{"formula": "rhombohedral AgBiS2", "sg": "No. 166", "xc": "r2SCAN+rVV10", "mean atomic volume [Å^3/atom]": 28.0, "measured": "AgBiS2 (P-3m1): volume = 22.79 Å³/atom (diffraction)"}
{"formula": "monoclinic AlAuLa4", "sg": "No. 11", "xc": "r²SCAN", "mean atomic volume [Å^3/atom]": 30.4}
{"formula": "trigonal HfN2Zr3", "sg": "No. 164", "xc": "r²SCAN", "mean atomic volume [Å^3/atom]": 16.1}
{"formula": "tetragonal Al3Pt2Rh", "sg": "No. 123", "xc": "r²SCAN", "mean atomic volume [Å^3/atom]": 14.0}
{"formula": "tetragonal AgLa5Pt2", "sg": "No. 140", "xc": "r²SCAN", "mean atomic volume [Å^3/atom]": 29.3}
{"formula": "monoclinic Cd2F8PbZn", "sg": "No. 10", "xc": "r²SCAN", "mean atomic volume [Å^3/atom]": 15.1}
{"formula": "orthorhombic AuEuIn", "sg": "No. 62", "xc": "r²SCAN", "mean atomic volume [Å^3/atom]": 25.1, "measured": "volume = 25.03 Å³/atom (diffraction)"}
{"formula": "cubic EuH6IrK", "sg": "No. 216", "xc": "r²SCAN", "mean atomic volume [Å^3/atom]": 12.6}
{"formula": "rhombohedral BiHfMg2O6", "sg": "No. 146", "xc": "r²SCAN", "mean atomic volume [Å^3/atom]": 12.0}
{"formula": "NaTlIn2Cl4", "sg": "P2/m", "xc": "r2SCAN+rVV10", "mean atomic volume [Å^3/atom]": 29.3}
{"formula": "monoclinic Cl3DyTb", "sg": "No. 12", "xc": "r2SCAN+rVV10", "mean atomic volume [Å^3/atom]": 25.4}
{"formula": "orthorhombic Ag2Rh3Sr8", "sg": "No. 65", "xc": "r²SCAN", "mean atomic volume [Å^3/atom]": 32.5}
{"formula": "YMnRuGe2", "sg": "I-4m2", "xc": "r²SCAN", "mean atomic volume [Å^3/atom]": 17.4}
{"formula": "tetragonal Au12InPd3", "sg": "No. 123", "xc": "r²SCAN", "mean atomic volume [Å^3/atom]": 17.2}
{"formula": "SrGa2Br6", "sg": "R3", "xc": "r2SCAN+rVV10", "mean atomic volume [Å^3/atom]": 33.5}
{"formula": "Sr2PdZnGa2", "sg": "Ibam", "xc": "r²SCAN", "mean atomic volume [Å^3/atom]": 24.4}